Task: estimate the PBEsol result for LiCdSn [P63/mmc].
Answer: crystal density 6.031 g/cc, average nearest-neighbor distance 2.932 angstrom, lattice parameter along the a axis 4.825 angstrom, unit-cell parameter c 6.503 angstrom and mean distance d_avg of the 11 nearest atoms from the Cd site 3.110 angstrom

Task: estimate the PBEsol result for Nb5C2N3 [R-3m].
Answer: crystal density 8.213 g/cc, average nearest-neighbor distance 2.188 angstrom, lattice parameter along the a axis 3.111 angstrom, unit-cell parameter c 38.39 angstrom and mean distance d_avg of the 6 nearest atoms from the Nb site 2.206 angstrom

Task: estimate the PBEsol result for TiNbNO3 [P2_1].
Answer: crystal density 5.549 g/cc, average nearest-neighbor distance 1.957 angstrom, lattice parameter along the a axis 4.877 angstrom, unit-cell edge length b 4.952 angstrom, unit-cell parameter c 5.106 angstrom and lattice parameter β (conventional cell) 100.1 deg

Q: What does PBEsol give for bcc tungsten?
A: The crystal density is 19.45 g/cc, the average nearest-neighbor distance is 2.732 angstrom, the lattice parameter along the a axis is 3.154 angstrom and the mean distance d_avg of the 8 nearest atoms from the W site is 2.732 angstrom.
When W (Im-3m) is measured, the density is 19.1 g/cm³ (given as specific gravity) and a = 3.165 Å (bcc, 298 K).

Q: What does PBE give for ordered In0.5Al0.5N [I-42d]?
A: The crystal density is 5.403 g/cc, the average nearest-neighbor distance is 1.982 angstrom, the lattice parameter along the a axis is 4.742 angstrom, the unit-cell parameter c is 9.285 angstrom and the closest interatomic contact involving indium is 2.178 angstrom.

Task: estimate the r2SCAN result for La3Al [Pm-3m].
Answer: crystal density 5.936 g/cc, average nearest-neighbor distance 3.527 angstrom, lattice parameter along the a axis 4.988 angstrom and mean distance d_avg of the 12 nearest atoms from the Al site 3.527 angstrom
Experimentally, it has a density of 5.576 g/cm³ (cubic, X-ray density) and a = 5.059 Å (single crystal, 300 K, single-crystal X-ray diffraction).

Task: estimate the r2SCAN result for SrCaNb2O6 [Fm-3m].
Answer: crystal density 5.243 g/cc, average nearest-neighbor distance 2.175 angstrom, lattice parameter along the a axis 8.035 angstrom and mean distance d_avg of the 6 nearest atoms from the Nb site 2.009 angstrom

Q: What does PBE give for gamma′-Fe4C?
A: The crystal density is 7.325 g/cc, the average nearest-neighbor distance is 2.038 angstrom, the lattice parameter along the a axis is 3.765 angstrom and the mean radius of the first coordination shell around the iron site is 2.402 angstrom.

Task: estimate the PBEsol result for WSi2 [P6/mmm].
Answer: crystal density 9.666 g/cc, average nearest-neighbor distance 2.513 angstrom, lattice parameter along the a axis 4.295 angstrom, unit-cell parameter c 2.581 angstrom and closest interatomic contact involving tungsten 2.581 angstrom
Measurements on WSi2 (I4/mmm) find a density of 9.8 g/cm³.

Task: estimate the PBEsol result for Ce3Tl [Pm-3m] (+1% biaxial strain in the (001) plane).
Answer: crystal density 9.850 g/cc, average nearest-neighbor distance 3.328 angstrom, shortest Tl nearest-neighbour distance 3.328 angstrom, longest Tl–neighbour distance in the first coordination sphere 3.364 angstrom and lattice strain Δd/d_0 of the (001) planes -1.178 %

Q: What does PBEsol give for Pb2SnTiS6 [Amm2]?
A: The crystal density is 4.762 g/cc, the average nearest-neighbor distance is 2.411 angstrom, the lattice parameter along the a axis is 8.134 angstrom, the unit-cell edge length b is 7.279 angstrom, the unit-cell parameter c is 9.110 angstrom and the mean distance d_avg of the 6 nearest atoms from the Sn site is 2.809 angstrom.

Q: What does PBEsol give for ordered Zr0.25Hf0.75Si2 [C222]?
A: The crystal density is 7.427 g/cc, the average nearest-neighbor distance is 2.626 angstrom, the lattice parameter along the a axis is 5.022 angstrom, the unit-cell edge length b is 8.868 angstrom, the unit-cell parameter c is 8.548 angstrom and the mean radius of the first coordination shell around the hafnium site is 2.905 angstrom.

Q: What does PBEsol give for ZrSi5Ge6 [P3m1]?
A: The crystal density is 4.116 g/cc, the average nearest-neighbor distance is 2.423 angstrom, the lattice parameter along the a axis is 3.940 angstrom, the unit-cell parameter c is 20.02 angstrom and the mean distance d_avg of the 4 nearest atoms from the Zr site is 2.632 angstrom.

Q: What does PBEsol give for Mg2Te3O8 [C2/c]?
A: The crystal density is 4.958 g/cc, the average nearest-neighbor distance is 1.935 angstrom, the lattice parameter along the a axis is 12.56 angstrom, the unit-cell edge length b is 5.233 angstrom, the unit-cell parameter c is 11.52 angstrom and the lattice parameter β (conventional cell) is 98.40 deg.
Experiment gives it a = 12.603, b = 5.225, c = 11.633 Å (single crystal, single-crystal X-ray diffraction, on the paper's own axes).

Q: What does PBE give for IrIn6Si2O8 [Fm-3m] (biaxially strained by -1.2% in the (001) plane)?
A: The crystal density is 6.836 g/cc, the average nearest-neighbor distance is 1.986 angstrom, the shortest In nearest-neighbour distance is 2.392 angstrom, the longest In–neighbour distance in the first coordination sphere is 2.548 angstrom and the lattice strain Δd/d_0 of the (001) planes is 1.569 %.

Task: estimate the PBE result for VMoB4 [P-6m2].
Answer: crystal density 5.987 g/cc, average nearest-neighbor distance 1.905 angstrom, lattice parameter along the a axis 2.980 angstrom, unit-cell parameter c 13.71 angstrom and mean distance d_avg of the 10 nearest atoms from the V site 2.271 angstrom